Calculated properties

GaSbTe3 (C2/m) | PBE+D3(BJ) | atomic volume: 29 Å³ per atom
tantalum niobium phosphide (TaNbP2) (P1) | DFT (PBE) | atomic volume: 16 Å³ per atom
gold gallium telluride (AuGaTe2) (C2/m) | DFT (PBE) | atomic volume: 25 Å³ per atom
Pt3Al3BC (Amm2) | MACE-MPA-0 (machine-learned potential) (remark: doubtful: it relaxed to a cell whose proportions differ from the given one's by over 8%) | atomic volume: 16 Å³ per atom
Pb5C3Ge2 (P3m1), at 0.5 GPa | r2SCAN meta-GGA | atomic volume: 24 Å³ per atom
ZrTi3Ge4Si4 (C2) | r2SCAN meta-GGA | atomic volume: 16 Å³ per atom
lead tin niobium oxide (Pb3SnNb2O9) (P4/mmm) | DFT (PBEsol) | atomic volume: 13 Å³ per atom
SrCaF4 (R-3m) | PET-OMAD-S (machine-learned potential) | atomic volume: 15 Å³ per atom
defect chalcopyrite ZnGa2Se4 | DFT (PBE) | atomic volume: 25 Å³ per atom
Pb2AlBiO6 (Fm-3m) | DFT (PBEsol) | atomic volume: 13 Å³ per atom
aluminum gallium oxide (Al3GaO6) (Cm), -1.5% biaxial strain in the (010) plane | DFT (PBEsol) | atomic volume: 10 Å³ per atom
rock-salt ScN, -2.25% biaxial strain in the (001) plane | PET-MAD-S 1.6 (machine-learned potential) | atomic volume: 11 Å³ per atom [measured: unstrained ScN (Fm-3m): volume 10.94 Å³/atom (diffraction)]
CaHfCo5Ni5 (Cmm2), -1.2% uniaxial strain along [010] | DFT-LDA | atomic volume: 12 Å³ per atom
Cs2In2Br3Cl3 (Fmm2) | revTPSS | atomic volume: 36 Å³ per atom
mercury zinc selenide (HgZnSe2) (P3m1) | Stillinger-Weber (force field) | atomic volume: 25 Å³ per atom
gallium yttrium nitride (GaYN2) (P-4m2) | WC | atomic volume: 15 Å³ per atom
HfGe3O8 (C2/m) | MACE-MPA-0 (machine-learned potential) | atomic volume: 10 Å³ per atom
MgMn5S3Se3 (P3m1), +1.5% biaxial strain in the (10-10) plane | DFT (PBE) | atomic volume: 25 Å³ per atom
strontium ruthenium niobium oxide (Sr2RuNbO6) (P4/mmm), at 3 GPa | DFT (PBEsol) | atomic volume: 12 Å³ per atom
Sn7Si (P3m1), -0.75% biaxial strain in the (10-10) plane | r2SCAN meta-GGA | atomic volume: 33 Å³ per atom
nickel cobalt silicide (NiCoSi2) (P4/mmm) | TPSS | atomic volume: 11 Å³ per atom
scandium gallium aluminum nitride (ScGaAl2N4) (P-42m) | DFT (PBEsol) | atomic volume: 12 Å³ per atom
SiGe (Cm), at 0.5 GPa | Tersoff (force field) | atomic volume: 21 Å³ per atom
intermetallic PtHg2 (P4/mmm), +3% uniaxial strain along [110] | vdW-DF2 | atomic volume: 26 Å³ per atom [measured: unstrained PtHg2 (P4/mmm): volume 21.33 Å³/atom (diffraction)]
intermetallic TiTaWMo (Cmm2), -1.6% biaxial strain in the (010) plane | PET-OMAD-S (machine-learned potential) | atomic volume: 16 Å³ per atom
HfSSe (P3m1), P3m1 order with 50% unlike pairs | optB88-vdW | atomic volume: 24 Å³ per atom
wurtzite CuCl, +3% biaxial strain in the (0001) plane | DFT (PBEsol) | atomic volume: 19 Å³ per atom [measured: unstrained CuCl (P63mc): volume 21.25 Å³/atom (diffraction)]
HfSiC2 (P3m1) | PET-MAD-S 1.6 (machine-learned potential) | atomic volume: 13 Å³ per atom
Re3S4Cl (P-1), -1.5% biaxial strain in the (001) plane | PBE+D3(BJ) | atomic volume: 20 Å³ per atom
cubic CsO4Cl (F-43m), +1.2% biaxial strain in the (111) plane | revPBE | atomic volume: 23 Å³ per atom [measured: unstrained CsO4Cl (F-43m): volume 21.01 Å³/atom (diffraction)]
Pb3S2Se (P-3m1), +1.5% uniaxial strain along [11-20] | DFT (PBEsol) | atomic volume: 27 Å³ per atom
BiNiO3 (R3c) | MACE-MPA-0 (machine-learned potential) (remark: doubtful: it relaxed to a cell whose proportions differ from the given one's by over 8%) | atomic volume: 13 Å³ per atom